Simulation summary

orthorhombic barium disilicide (Pnma)
functional: r²SCAN
elastic shear modulus: 20.6 GPa
Young's modulus (Y): 51.4 GPa
Poisson's ratio (μ): 0.25
volumetric mass density: 3.63 g cm⁻³
bulk modulus (K): 33.7 GPa
elastic anisotropy index Aᵁ: 0.20
expt.: density = 3.68 g/cm³ (orthorhombic BaSi2 type), bulk modulus = 27.9 GPa

Ba2ZnGe3 (P63/mmc)
functional: r²SCAN
elastic shear modulus: 30.7 GPa
Young's modulus (Y): 75.6 GPa
Poisson's ratio (μ): 0.23
volumetric mass density: 5.56 g cm⁻³
bulk modulus (K): 46.8 GPa
elastic anisotropy index Aᵁ: 0.11

ZrAl2Ba3O8 (P-3m1)
functional: r²SCAN
elastic shear modulus: 59.8 GPa
Young's modulus (Y): 152 GPa
Poisson's ratio (μ): 0.27
volumetric mass density: 5.33 g cm⁻³
bulk modulus (K): 110 GPa
elastic anisotropy index Aᵁ: 0.75

SrNi3C4O12 (R32)
functional: r²SCAN+U
elastic shear modulus: 41.2 GPa
Young's modulus (Y): 111 GPa
Poisson's ratio (μ): 0.35
volumetric mass density: 4.07 g cm⁻³
bulk modulus (K): 116 GPa
elastic anisotropy index Aᵁ: 1.7

horváthite-(Y) (NaYCO3F2)
functional: r²SCAN
elastic shear modulus: 30.0 GPa
Young's modulus (Y): 79.6 GPa
Poisson's ratio (μ): 0.33
volumetric mass density: 3.47 g cm⁻³
bulk modulus (K): 73.5 GPa
elastic anisotropy index Aᵁ: 5.7

AlZn2Hf (P4/mmm)
functional: r²SCAN
elastic shear modulus: 80.1 GPa
Young's modulus (Y): 195 GPa
Poisson's ratio (μ): 0.22
volumetric mass density: 8.66 g cm⁻³
bulk modulus (K): 115 GPa
elastic anisotropy index Aᵁ: 0.12

Mn2ZrNbO8 (Cmmm)
functional: r²SCAN+U
elastic shear modulus: 96.1 GPa
Young's modulus (Y): 248 GPa
Poisson's ratio (μ): 0.29
volumetric mass density: 5.26 g cm⁻³
bulk modulus (K): 191 GPa
elastic anisotropy index Aᵁ: 1.8

Sr2InOsO6 (P21/c)
functional: r²SCAN
elastic shear modulus: 70.2 GPa
Young's modulus (Y): 184 GPa
Poisson's ratio (μ): 0.31
volumetric mass density: 7.29 g cm⁻³
bulk modulus (K): 163 GPa
elastic anisotropy index Aᵁ: 0.08

Pd2RhHf (P4/mmm)
functional: r²SCAN
elastic shear modulus: 96.0 GPa
Young's modulus (Y): 250 GPa
Poisson's ratio (μ): 0.30
volumetric mass density: 13.2 g cm⁻³
bulk modulus (K): 209 GPa
elastic anisotropy index Aᵁ: 0.35

Pt3NiY4 (Pm)
functional: r²SCAN
elastic shear modulus: 31.4 GPa
Young's modulus (Y): 85.4 GPa
Poisson's ratio (μ): 0.36
volumetric mass density: 9.58 g cm⁻³
bulk modulus (K): 100 GPa
elastic anisotropy index Aᵁ: 0.76

In2Ag5O6 (P-31m)
functional: r²SCAN
elastic shear modulus: 20.3 GPa
Young's modulus (Y): 57.9 GPa
Poisson's ratio (μ): 0.42
volumetric mass density: 7.82 g cm⁻³
bulk modulus (K): 124 GPa
elastic anisotropy index Aᵁ: 3.2

Zr2Zn3In (Fmmm)
functional: r²SCAN
elastic shear modulus: 72.1 GPa
Young's modulus (Y): 177 GPa
Poisson's ratio (μ): 0.23
volumetric mass density: 7.47 g cm⁻³
bulk modulus (K): 108 GPa
elastic anisotropy index Aᵁ: 0.13